UCu2P2 (P-3m1), +2.25% biaxial strain in the (10-10) plane | TM | near-Fermi-level density of states (DOS, window half-width ≈ 0.2 eV) 0.526 states/eV per atom | spin polarization ratio near the Fermi energy 97.13 % | largest local magnetic moment (spin contribution) 1.999 μB; vs lab value: unstrained UCu2P2 (P-3m1): ordered moment 2 μB (for U)
TaIrCo4 (F-43m), +0.75% (001) biaxial strain | DFT (LDA) | near-Fermi-level density of states (DOS, window half-width ≈ 0.2 eV) 1.770 states/eV per atom | spin polarization ratio near the Fermi energy -49.57 % | largest local magnetic moment (spin contribution) 0.901 μB